| Formula | Symmetry | System | Theory | Remark | Result | expt. |
|---|---|---|---|---|---|---|
| Al3Sr3Ge2SbO14 | P321 | Na at the Sr position, 1 in 6 | HSE06 | doubtful: the run may have ended in a false, metastable or unconverged electronic or spin state | theoretical largest energy gap near the Fermi level 5.027 eV; theoretical energy gap between occupied and unoccupied states 0.000 eV; highest spin magnetic moment among all atomic sites 0.164 Bohr magnetons | - |
| YHBrI | - | neutral H vacancy in a sheet, 36-atom cell | HISS | - | theoretical largest energy gap near the Fermi level 2.580 eV; theoretical energy gap between occupied and unoccupied states 1.434 eV; total magnetic moment per cell 1 Bohr magnetons | - |
| CdSiP2 chalcopyrite | - | Pb at the Cd position, 1 in 10 | HSE06 | - | theoretical largest energy gap near the Fermi level 0.815 eV; theoretical energy gap between occupied and unoccupied states 0.796 eV | undoped CdSiP2 (chalcopyrite, I-42d): band gap 2.15 eV |
| BiCd2AsO6 | Cmc21 | - | r2SCAN | - | theoretical largest energy gap near the Fermi level 2.830 eV; theoretical energy gap between occupied and unoccupied states 2.830 eV | - |
| PdBaI4O12 | P1 | Sn at the I position (site 3 of 4), 12.5% Sn | DD-RSH-CAM | doubtful | theoretical largest energy gap near the Fermi level 2.876 eV | undoped PdBaI4O12 (P1): band gap 1.97 eV (UV-vis diffuse reflectance) |
| alpha-PbO2-type SnO2 | Pbcn | Ru substituting for Sn, 1 in 8 | HISS | - | theoretical largest energy gap near the Fermi level 3.245 eV; theoretical energy gap between occupied and unoccupied states 3.245 eV; total magnetic moment per cell 2 Bohr magnetons | SnO2 (Pbcn): band gap 3.74 eV (film, optical transmission) |
| Zn7S6Se | R3m | neutral Zn vacancy (site 2 of 7), 42-atom cell | HSE06 | doubtful: the moment doesn't fit the electron count, so bands are partly filled on this k-mesh | theoretical largest energy gap near the Fermi level 2.489 eV; theoretical energy gap between occupied and unoccupied states 0.000 eV; total magnetic moment per cell 1 Bohr magnetons; highest spin magnetic moment among all atomic sites 0.333 Bohr magnetons | - |
| TiZn2O4 | P4322 | Mn at the Zn position (4-fold site), 1 in 8 | LDA+U | - | theoretical largest energy gap near the Fermi level 2.265 eV; theoretical energy gap between occupied and unoccupied states 2.265 eV | undoped TiZn2O4 (cubic inverse spinel, Fd-3m): optical gap 3.44 eV (direct Tauc plot, phase assigned within multiphase powder, diffuse reflectance Tauc plot) |
| Zn4Mg3S7 | Cm | - | DSH | - | theoretical largest energy gap near the Fermi level 4.599 eV; theoretical energy gap between occupied and unoccupied states 4.599 eV | - |
| Zn2HgSSe2 | Imm2 | Br at the Se position (next to 4 Zn), 1 in 10 | PBEsol | - | theoretical largest energy gap near the Fermi level 0.331 eV; theoretical energy gap between occupied and unoccupied states 0.000 eV | - |
| Zn3CdSTe3 | Pmm2 | - | PBEsol | - | theoretical largest energy gap near the Fermi level 0.549 eV; theoretical energy gap between occupied and unoccupied states 0.549 eV | - |
| Cu2CaO4 | Pmna | Cd at the Cu position, 1 in 8 | DD-r²SCANH | - | theoretical largest energy gap near the Fermi level 1.753 eV; theoretical energy gap between occupied and unoccupied states 1.753 eV; total magnetic moment per cell 1 Bohr magnetons; highest spin magnetic moment among all atomic sites 0.449 Bohr magnetons | - |
| AlGa2InP4 | P3m1 | neutral Al vacancy, 32-atom cell | HSE12s | - | theoretical largest energy gap near the Fermi level 1.365 eV; theoretical energy gap between occupied and unoccupied states 0.000 eV | - |
| VMgO3 | Cmcm | In at the Mg position, 1 in 6 | HISS | - | theoretical largest energy gap near the Fermi level 3.233 eV; theoretical energy gap between occupied and unoccupied states 1.280 eV; total magnetic moment per cell 7 Bohr magnetons; highest spin magnetic moment among all atomic sites 1.006 Bohr magnetons | - |
| Cr3GaTiSe8 | R3m | - | Hartree-Fock | - | theoretical largest energy gap near the Fermi level 6.379 eV; theoretical energy gap between occupied and unoccupied states 6.379 eV | - |
| TiHf3S4Se4 | P-3m1 | - | HSE06+D3(BJ) | - | theoretical largest energy gap near the Fermi level 0.524 eV; theoretical energy gap between occupied and unoccupied states 0.524 eV | - |